Simulation summary

According to r2SCAN+rVV10, Ga(OH)₂F(201) surface in C2 (against: InP) (remark: a learned potential puts a cut that couldn't be used 0.16 J/m² lower) has an ionisation potential from a semi-local functional of 8.45 eV and a semi-local DFT electron affinity (EA) of 3.86 eV. According to r²SCAN, W₂MoGe in P4/nmm has a formation energy from the elements of -0.04 eV/atom. At the r2SCAN+rVV10 level, Sr12Ca4BiAs3Te10 in Pm shows a net magnetic moment μ of 0.00 μB per atom. At the r²SCAN level, Ti9C6Sb2 in C2/m shows a bulk modulus of 156 GPa. According to a learned potential, on a structure that the potential relaxed and DFT didn't, Y8AlSb9 in P-31m has a volume of the MLFF-optimized structure without DFT optimization of 28.45 Å³ per atom, an E_f (MLIP energy and geometry, not DFT-relaxed) of -1.141 eV/atom and an energy relative to competing phases from a machine-learning potential, on a geometry optimized with the potential but not with DFT of 88 meV/atom. According to HSE, LaLuSi₂B₂O₁₀ in Pc has a mean atomic volume of 10.9 Å³ per atom. According to r²SCAN, Ta4Nb4NiBeSi2 in P4 has a formation energy from the elements of -0.41 eV/atom. According to r2SCAN+rVV10, Ga2MoO6 in Pbcn has a net magnetic moment μ of 0.00 μB per atom. According to r2SCAN+U, Ca₄Ni₃Cr(P₂O₇)₄ in P1 has a formation energy from the elements of -2.63 eV/atom. At the r2SCAN+rVV10 level, Rb₃Al₂H₃F₆ in P6₃/m shows a mean atomic volume of 21.6 Å³ per atom. At the r²SCAN level, Ca₇Y₅Os₄O₂₄ in P1 shows a max. atomic moment of 1.29 μB, a magnetic polarization J of 0.00 T, an abs((N_↑ − N_↓)/(N_↑ + N_↓)) at E_F of 6 % and a min(E_non-FM) − E_FM of -12 meV per magnetic atom. At the r²SCAN level, Cs₂BaSiO₄(100) surface in P2₁/c shows a surface energy γ of 0.36 J m⁻². According to r²SCAN, CaFe₄Pt₂(210) surface in P4₂/mnm has a surface energy γ of 1.60 J m⁻². According to r²SCAN, Th₃MnSi₅ in P6/mmm has a density of 8.01 g/cc, an energy relative to the most stable decomposition products of 2 meV/atom, a cohesive energy (E_coh) of 5.60 eV/atom and a density of states at the Fermi energy of 0.39 per eV per atom. At the r2SCAN+rVV10 level, CuAu-ordered silver indium selenide in P-4m2 shows a shear modulus of 12 GPa and an elastic modulus of 34 GPa. At the r²SCAN level, BaLa₅ZnS₅ in P4/nmm shows a formation energy from the elements of -2.03 eV/atom. According to r²SCAN, ScZr₂Pd₂ in I4/mmm has a shear modulus of 43 GPa. According to HSE, KWTe₂ in P-1 has a calculated bandgap of 0.95 eV. According to r2SCAN+U, CoTiSbO₆ in Cmm2 has a net magnetic moment μ of 0.00 μB per atom. According to r²SCAN, Ba3LaH9 in P3m1 has a calculated smallest direct gap of 2.05 eV. At the r²SCAN level, Ta₂Mo₂O₁₁ in R-3m shows a density of 5.13 g/cc, an energy relative to the most stable decomposition products of -4 meV/atom and a cohesive energy (E_coh) of 6.45 eV/atom. At the HSE level, Cs₂SiP₂ in Ibam shows a calculated bandgap of 2.03 eV. At the r2SCAN+rVV10 level, Cs₆TlPb₅Br₁₈ in P-1 shows a calculated bandgap of 0.19 eV. According to r²SCAN, TiPd₆Ge in Fm-3m has a net magnetic moment μ of 0.00 μB per atom. According to r2SCAN+rVV10, Ge₂ON₂ in Imm2 has a mean atomic volume of 13.6 Å³ per atom. Experimentally, Ge2ON2 (Cmc21) has a volume of 13.68 Å³/atom (diffraction). According to PET-MAD, in a cluster expansion on structures that the potential relaxed and DFT didn't, LiMgScTeO₆ in R3 (pair: Li Mg) has a disordering temperature T_dis (MLIP-CE) of 580 K, a temperature of complete disorder from a cluster expansion fitted to a machine-learned potential of 3180 K, an antisite fraction at 1000 K from an MLIP-based cluster expansion of 33.2 % and an energy of ordering from the cluster expansion of a machine-learned force field of 8 meV/atom. According to r2SCANh, CdGa₂₄PbAs₂₆ in R3 has a formation energy from the elements of -0.44 eV/atom. According to r2SCAN+rVV10, GaHf₂GeTe₂ in P6₃/mmc has a density of 8.68 g/cc, an energy relative to the most stable decomposition products of 127 meV/atom, a cohesive energy (E_coh) of 4.89 eV/atom and a density of states at the Fermi energy of 0.26 per eV per atom. According to r²SCAN, Zr₅Ge₂(312) surface in C2/c (remark: perhaps lowered by a distortion) has a surface energy γ of 1.71 J m⁻². According to r2SCAN+rVV10, RhPd₃ZnIn₃ in Fd-3m has a formation energy from the elements of -0.54 eV/atom. At the derived from a search for surface states (r2SCAN) level, MgAs₂ in I4₁22 (remark: may differ on a face or cut of like energy) shows a semilocal E_g(surface)/E_g(bulk) of 90 %. At the r²SCAN level, ordered Na₂CuSb₀.₅P₀.₅ in Amm2 shows a bulk modulus of 32 GPa.